Calculated properties

GW (G0W0 from r2SCAN) gives GaSiSe (space group R-3m) (start: r²SCAN) a calculated band gap of 2.00 eV. DFT-HSE06 predicts that BiAsSe3 (space group Pnma) has a calculated band gap of 0.90 eV. DFT-r2SCAN gives orthorhombic YNiO3 perovskite a calculated band gap of 0.00 eV. DFT-HSE06 gives LiBaSb (space group Pnma) a calculated band gap of 1.05 eV. DFT-r2SCAN gives orthorhombic perovskite LaGaO3 a calculated band gap of 4.39 eV. Experimentally, LaGaO3 (Pnma) has a band gap of 4.4 eV. DFT-r2SCAN gives NaCd (space group Fd-3m) a calculated band gap of 0.00 eV. r2SCAN+rVV10 gives CuCrP2Se6 (space group C2) a calculated band gap of 0.63 eV. DFT-r2SCAN gives cubic Laves phase ZrW2 a calculated band gap of 0.00 eV. Measurements on it find a band gap of 0 eV (a metal, no gap). DFT-r2SCAN predicts that CaAu4Sn12 (space group Im-3) has a calculated band gap of 0.00 eV. DD-r2SCANH with spin-orbit coupling gives Ba3ZnSb2O9 (space group P6_3/mmc) a calculated band gap of 5.37 eV. GW (G0W0 from r2SCAN) gives Bi4As2S3 (space group P-3m1) (start: r²SCAN) a calculated band gap of 0.88 eV. DFT-HSE06 gives Ge3Te2Se (space group P-3m1) a calculated band gap of 0.45 eV. an optimally tuned hybrid with spin-orbit coupling gives Ca3MgTe4 (space group Cmmm) a calculated band gap of 2.49 eV. DFT-HSE06 gives α-TiNI (space group Pmmn) a calculated band gap of 0.54 eV. DFT-HSE06 predicts that Sr3P2 (space group R-3) has a calculated band gap of 1.67 eV. PBE0 predicts that CsHf2Sb3O12 (space group R-3c) has a calculated band gap of 5.72 eV. r2SCAN+rVV10 predicts that La5Te5S2 (space group C2/m) has a calculated band gap of 0.00 eV. DFT-HSE06 gives Ho3Pd8Bi4 (space group Fm-3m) (remark: 4f levels left out) a calculated band gap of 0.00 eV. DFT-HSE06 predicts that ternary skutterudite Ge3Ir2S3 (space group R-3) has a calculated band gap of 1.59 eV. DFT-HSE06 gives TbCu3Te3 (space group R-3) (remark: 4f levels left out) a calculated band gap of 1.25 eV. G0W0 with spin-orbit coupling predicts that Mg4HgS5 (space group R3m) has a calculated band gap of 2.66 eV. TASK gives orthorhombic MgGeN2 a calculated band gap of 4.23 eV. Experiment gives MgGeN2 (Pna21) a band gap of 4.28 eV (film, optical transmittance). DFT-r2SCAN gives Fe6CoGe (space group P4/mmm) a calculated band gap of 0.00 eV. DFT-r2SCAN gives Ti16Fe31Ga16 (space group I-43m) (non-spin-polarized) a calculated band gap of 0.00 eV.